According to MACE-MPA-0 (machine-learned potential), FeAuF$_6$ in R$\bar{3}$ has a volume per atom of 15.3 Å3/atom.

At the SCAN+rVV10 level, Ba4H4At3Cl in I4mm shows a volume per atom of 28.9 Å3/atom.

According to PET-OMAD-S (machine-learned potential), TaVPt$_2$ in P4/mmm has a volume per atom of 14.8 Å3/atom.

At the PET-OMAD-S (machine-learned potential) level, Zn$_4$STe$_3$ in Amm2 shows a volume per atom of 25.7 Å3/atom.

At the DFT (PBEsol) level, Ba2SSe in R-3m (-1.6% uniaxial strain along [0001]) shows a volume per atom of 33.4 Å3/atom.

At the r2SCAN meta-GGA level, Mg$_4$HgSe$_2$Te$_3$ in Imm2 shows a volume per atom of 30.9 Å3/atom.

At the TM level, PdCd$_3$ in Fmmm shows a volume per atom of 18.1 Å3/atom.

According to r2SCAN meta-GGA, FeB-type HfSi in Pnma (+1.5% biaxial strain in the (100) plane) has a volume per atom of 17.2 Å3/atom. In experiments on unstrained HfSi (Pnma), the volume is 16.97 Å³/atom (diffraction).